[r²SCAN] 9R-BaO₃Ru in No. 166: volume = 13.7 Å³ per atom [experimental value: volume 13.78 Å³/atom (diffraction)]
[GGA-PBEsol] Ba2LaNdN2 in P4mm: volume = 31.6 Å³ per atom
[PET-OMAD-S (machine-learned potential)] ordered In₀.₅Ga₀.₅N in No. 115: volume = 13.3 Å³ per atom
[AM05] CGe₃Pb₂ in No. 44: volume = 23.8 Å³ per atom
[HSEsol] BeSb₂Sn in No. 122: volume = 27.2 Å³ per atom
[GGA-PBEsol] CSbZr₂ in No. 194: volume = 17.5 Å³ per atom
[HSE] hexagonal perovskite Ba₅O₁₅Ta₄, +1.6% axial strain in the [11̄00] direction: volume = 14.5 Å³ per atom [experimental value: unstrained Ba5O15Ta4 (P-3m1): volume 14.29 Å³/atom (298 K, diffraction)]
[r2SCAN-L] Au₅Ta in No. 12, +3% isotropic strain within the (001) plane: volume = 18.4 Å³ per atom
[r²SCAN] CsLiTeCl6 in P312, at 4 GPa: volume = 27.1 Å³ per atom
[HISS] Br₄Cu₂KLi in No. 23, +0.5% axial strain in the [010] direction: volume = 28.7 Å³ per atom
[PET-OMat-S+D3(BJ) (machine-learned potential)] Cu₂Se₂SiTe₂Zn in No. 42: volume = 23.4 Å³ per atom
[PET-OMAD-S (machine-learned potential)] AlPS4 in I-4, -3% biaxial strain in the (001) plane: volume = 21.5 Å³ per atom [experimental value: unstrained AlPS4 (P222): volume 23.99 Å³/atom (diffraction)]
[r²SCAN] K2SCl6 in Fm-3m: volume = 25.5 Å³ per atom
[AM05] BCaPd₃ in No. 99: volume = 15.2 Å³ per atom
[MACE-MPA-0 (machine-learned potential)] BeHg3TeS3 in R3m, -2.4% uniaxial strain along [1-100]: volume = 25.4 Å³ per atom
[HSE] Ag₃Al₂La in No. 191: volume = 20.5 Å³ per atom [experimental value: volume 20.21 Å³/atom (diffraction)]
[GGA-PBEsol] Ba₄MgTe₅ in No. 166: volume = 38.2 Å³ per atom
[SevenNet-0 (machine-learned potential)] Sr4ZnIn in P4/mmm, -1.2% uniaxial strain along [001]: volume = 39.7 Å³ per atom
[GGA-PBEsol] epsilon-Cu3Sn in Pmmn, +1.6% biaxial strain in the (001) plane: volume = 14.0 Å³ per atom [experimental value: unstrained Cu3Sn (Pmmn): volume 14.05 Å³/atom (diffraction)]
[GGA-PBEsol] NaLiH4O2BrI in Pm: volume = 15.4 Å³ per atom
[PET-OMat-S (machine-learned potential)] CsCl-type MnNi, +1.6% axial strain in the [110] direction: volume = 12.4 Å³ per atom [experimental value: unstrained MnNi (Pm-3m): volume 13.23 Å³/atom (diffraction)]
[GGA-PBEsol] AgMgZn₂ in No. 119: volume = 15.8 Å³ per atom
[r²SCAN] GeSeTeY₃ in No. 5: volume = 26.4 Å³ per atom
[DFT-LDA] CoTe₂ in No. 58: volume = 20.8 Å³ per atom [experimental value: volume 21.60 Å³/atom (diffraction)]
[rev-vdW-DF2] WPt2Cu in P4/mmm, -1.5% biaxial strain in the (100) plane: volume = 14.2 Å³ per atom
[optB88-vdW] Au₂CsRbSe₂ in No. 38: volume = 33.6 Å³ per atom
[GGA-PBEsol] Al₄AsInSb₄ in No. 160: volume = 28.9 Å³ per atom
[rev-vdW-DF2] CuLuSe₂ in No. 166: volume = 27.5 Å³ per atom
[PET-MAD-S 1.6 (machine-learned potential)] AlCaCu in No. 129: volume = 21.0 Å³ per atom
[MACE-MPA-0 (machine-learned potential)] Cu₂Mg₃Se₅ in No. 166: volume = 19.5 Å³ per atom
[GGA-PBEsol] CuRh₂Ti₃ in No. 123: volume = 14.3 Å³ per atom
[r²SCAN] Mg₃SnTe₄ in No. 123: volume = 28.0 Å³ per atom